First-principles data

IrPtS2Te2 (Cm, monoclinic), ε_biax = +0.75% in the (001) plane
functional: PBE+D3(BJ)
mean atomic volume: 20.2 Å³/atom

ordered Hf0.75Zr0.25O2 (P-42m, tetragonal)
functional: PET-OMat-S+D3(BJ) (machine-learned potential)
mean atomic volume: 11.1 Å³/atom

Pb5CdTe6 (C2/m), +3% uniaxial strain along [010]
functional: PET-MAD-S 1.6 (machine-learned potential)
mean atomic volume: 34.2 Å³/atom

cubic BaTiO3 (Pm-3m)
functional: PET-OMAD-S (machine-learned potential)
mean atomic volume: 12.6 Å³/atom
lab value: volume 12.86 Å³/atom (diffraction)

Pb5C3Ge2 (P3m1, trigonal), at 1.5 GPa
functional: r²SCAN
mean atomic volume: 23.0 Å³/atom

Ru3Ir (Pmm2, orthorhombic)
functional: DFT-LDA
mean atomic volume: 13.3 Å³/atom

MgZn2S2Se (P3m1, trigonal), ε_biax = +1.5% in the (0001) plane
functional: vdW-DF-C09
mean atomic volume: 22.4 Å³/atom

LiAuTaCl6 (R3, rhombohedral), at 1 GPa
functional: rev-vdW-DF2
mean atomic volume: 22.0 Å³/atom